Within PET-OMat-S+D3(BJ) (machine-learned potential), Mg2SnZnO4 in I4mm is found to have a cell volume per atom of 11.6 Å³ per atom.
Within SevenNet-0 (machine-learned potential), scandium aluminate (ScAlO3) in R3c (-1.5% equibiaxial strain in (0001)) is found to have a cell volume per atom of 9.9 Å³ per atom. In the lab, unstrained ScAlO3 (Pnma) shows a volume of 9.30 Å³/atom (293 K, diffraction).
Within GGA-PBE, Al5PAs2Sb2 in Imm2 is found to have a cell volume per atom of 25.4 Å³ per atom.
Within DFT-LDA, Ag5NiSn2 in Pmm2 (+2.4% uniaxial strain along [001]) is found to have a cell volume per atom of 16.7 Å³ per atom.